Simulation summary

formula, space group, system, functional, remark, result, observed
trigonal WMo2, "P-3m1, no. 164", (0001)-plane biaxial strain: -1%, EAM (force field), -, energy difference ΔE with respect to the unstrained lattice 4.881 meV per atom; average in-plane stress (σxx + σyy)/2 (tensile > 0) -4.951 GPa, -
rhombohedral ordered Cd0.5Zn0.5Te, "R3m, no. 160", (0001)-plane biaxial strain: -1%, PBE, -, directional harmonic mean hole mass ⟨1/mh*⟩⁻¹ 0.159 m0; energy difference ΔE with respect to the unstrained lattice 1.617 meV per atom; average in-plane stress (σxx + σyy)/2 (tensile > 0) -0.776 GPa, -
trigonal ScIn2Al3N6, "P31m, no. 157", -, PBEsol, -, calculated lowest direct bandgap 2.289 eV, -
fcc indium metal, -, -, PBEsol, -, atomic volume 25.5 Å³/atom, In (I4/mmm): volume = 26.02 Å³/atom (diffraction)
rhombohedral SnRuAs2, "R3m, no. 160", 0.5 GPa, TPSS, -, atomic volume 24.2 Å³/atom, -
monoclinic ordered ZnS0.1Se0.8Te0.1, "Cm, no. 8", "(001) plane strained biaxially by -3%, remaining dimensions unchanged", PBE+D3(BJ), -, electron effective mass m* 0.12 m0, -
ordered Sn0.5Ge0.5Sb2Te4, -, "2D slab, -0.8% in-plane uniaxial strain perpendicular to the shortest lattice vector", PBE+D3(BJ), doubtful, CBM depth below vacuum 4.59 eV, -
VNbO4, I-4m2, -, SevenNet-l3i5 (machine-learned potential), -, atomic volume 12.9 Å³/atom, -